Simulation summary

Calculations on monoclinic BaSnS2 [P2_1/c] with r2SCAN+D3 yield a lattice constant a of 6.104 Å, a lattice constant b of 12.172 Å, a lattice constant c of 6.265 Å and a cell angle β of 97.08 degrees. In experiments on it, a = 6.092, b = 12.162, c = 6.246 Å (monoclinic, P21/c setting, powder XRD, on the paper's own axes). With DFT-LDA, we obtain for rock-salt NaBr [Fm-3m] a bulk modulus of 27 GPa. As measured, it has a bulk modulus of 22.6 GPa (4.2 K).